Calculated properties

Co4InSbSn2 [I4/mmm, No. 139] | GGA-PBEsol (remark: without LO-TO splitting) | ω_max(Γ): 238 cm^-1
AlB2N3 [C2/m, No. 12], at 1.5 GPa | HSE06@PBE | theoretical minimum direct band gap: 4.565 eV
KNi2Te2 [I4/mmm, No. 139] | vdW-DF3-opt1 | DOS within ~0.2 eV of E_F: 0.953 states/eV per atom
alpha-tungsten(VI) chloride | rev-vdW-DF2 (remark: doubtful) | average electron effective mass: 1.01 m_0
Al4As3In2P3 [P3m1, No. 156] | GGA-PBEsol | mean atomic volume: 23.3 Å^3/atom
MnPtTe [R3m, No. 160], -1.5% uniaxial strain along [1-100], other dimensions held | SOGGA | theoretical electronic band gap: 0.00 eV
Cl6HgMnNa2 [R3, No. 146] | HSE06 hybrid DFT | largest atomic spin magnetic moment: 4.546 μB
Al2CuIr [Cmme, No. 67] | MN15-L | DOS within ~0.2 eV of E_F: 0.075 states/eV per atom
AgGaZr [P-62m, No. 189] | WC (remark: doubtful: it includes the strain energy of another functional's geometry) | E_form: -0.28 eV atom⁻¹
La3LuO [Pm-3m, No. 221] | HSE06 hybrid DFT | E_form: -1.16 eV atom⁻¹
CFe2Ge2HfY [Cm, No. 8] | GGA-PBEsol | DOS within ~0.2 eV of E_F: 0.505 states/eV per atom
GaB3N2As2 [Pmm2] | HSE06+D3 | theoretical minimum direct band gap: 0.461 eV
Co3Mn4Ni [P4/mmm, No. 123] | DFT-LDA | mean atomic volume: 10.8 Å^3/atom
Li7Pt [Fm-3m, No. 225], on the lattice of PtAg7 | vdW-DF-cx | DOS within ~0.2 eV of E_F: 0.382 states/eV per atom
ruthenium tetraphosphide [C222_1, No. 20] | MACE-MPA-0 (machine-learned potential) | B_0: 144 GPa
Ag2Br2I2Zn [P1, No. 1] | GGA-PBEsol | ε_s: 6.8
LaNSi2Zn2 [P4/mmm, No. 123] | GGA-PBEsol | E_form: -0.23 eV atom⁻¹
AuInPd4 [Cmmm, No. 65] | HSE06 hybrid DFT (remark: doubtful: it relaxed to a cell whose proportions differ from the given one's by over 8%) | mean atomic volume: 16.1 Å^3/atom
AlAs6Ga3In2 [P1, No. 1] | r2SCAN meta-GGA | E_form: -0.44 eV atom⁻¹
Zn4S3Te [R3m], at 4 GPa | HSE06 hybrid DFT | theoretical minimum direct band gap: 1.266 eV
Ba4AsTe2Br [I4/mmm] | r2SCAN meta-GGA | average electron effective mass: 0.39 m_0
HfSnTaTe6 [P3m1, No. 156], +1% uniaxial strain along [11-20] | r2SCAN+D3(BJ) | DOS within ~0.2 eV of E_F: 0.420 states/eV per atom | energy relative to the unstrained structure: 0.634 meV/atom | uniaxial normal stress (compression negative): 0.649 GPa
vanadium tribromide [C2/m, No. 12], no spin | DFT-LDA (remark: doubtful: it includes the strain energy of another functional's geometry) | energy relative to the ferromagnetically initialized configuration: 111.4 meV per V atom
NbGeAs [P4/nmm] | GGA-PBEsol | E_form: -0.53 eV atom⁻¹
IrPd4Zn5 [P4/mmm, No. 123] | DFT-LDA | DOS within ~0.2 eV of E_F: 0.272 states/eV per atom
Cd2PbSn2Te5 [I4mm, No. 107] | HSE06 hybrid DFT | theoretical electronic band gap: 0.00 eV
alpha-V2O5 [Pmmn] | GGA-PBEsol | mean atomic volume: 12.6 Å^3/atom [measured: volume 12.80 Å³/atom (292 K, diffraction)]
C3H9ClSi [P2_1/m, No. 11], +5.4% shear strain between [001] and [010] | HSE06+D3 | mean nearest-neighbor separation: 1.218 Å | shortest H–neighbor distance in the first coordination shell: 1.090 Å | longest H bond length in the first coordination shell: 1.093 Å
indium(II) selenide, nanosheet, -0.8% uniaxial strain along a shortest lattice vector | PBE0@PBE | E_vac − E_CBM: 3.84 eV
Sn6H18F2N2Pd [C2/m], at 1.5 GPa | r2SCAN+rVV10 | longest Sn bond length in the first coordination shell: 1.716 Å | dilatation ΔV/V: -13.97 %
C6H14N2 [P2_1/c, No. 14], +1.5% biaxial strain in the (001) plane | rVV10 | average electron effective mass: 1.37 m_0
Ag2CdGeS3Se [Cm, No. 8] | HSE06 hybrid DFT | E_form: -0.43 eV atom⁻¹